Crystal & Space group & Case & measured & Functional & Remark & Result \\
\hline
indium monosulfide (InS) & P6_3/mmc, no. 194 & atomically thin sheet, thickness of 4 layers & - & HSE06@PBE & - & CBM depth below vacuum 4.59 eV \\
chalcopyrite lithium gallium telluride & - & - & a = 6.338, c = 11.701 Å (chalcopyrite, 300 K, powder XRD) & PBEsol & - & unit-cell edge length a 6.319 Å; cell length c 11.76 Å; theoretical density 4.693 g/cm³; average distance from each atom to its closest neighbor 2.649 Å; mean bond length at the Ga site for 4-fold coordination 2.623 Å \\
CoFe & Cmmm & (010) surface, 10.1 Å film & - & PBE & - & surface energy 2.25 J m⁻² \\
NiCoO2 (nickel cobalt oxide) & R-3m, no. 166 & (11-20) facet, t_film = 4.2 Å & - & PBEsol & - & average distance from each atom to its closest neighbor 1.781 Å; extent of the slab's atomic coordinates along the surface normal 2.712 Å; shortest nearest-neighbor distance 1.761 Å \\
Mg2Al3InS8 (magnesium aluminum indium sulfide) & R-3m, no. 166 & - & - & LDA & doubtful: it includes the strain energy of another functional's geometry & ΔH_mix relative to MgIn2S4 (Fd-3m) and MgAl2S4 (Fd-3m) 10.40 meV atom⁻¹ \\
ZrHfS2Se2 & P-3m1, no. 164 & Cl_{Se} center, 1 out of 8 & - & r2SCAN+D3(BJ) & - & unit-cell edge length a 3.683 Å; cell length c 12.05 Å; average bond length at the dopant site (3 nearest neighbors) 2.649 Å; lattice volume change on a per-atom basis -1.154 % \\
ZrO2 & - & (001) film, about 8 Å thick & - & SCAN & - & CBM depth below vacuum 3.07 eV \\
Bi2Sb2SeTe5 & P2/m, no. 10 & atomically thin sheet, 1-layer-thick film & - & LDA & - & calculated lowest direct band-gap energy E_dir 1.041 eV \\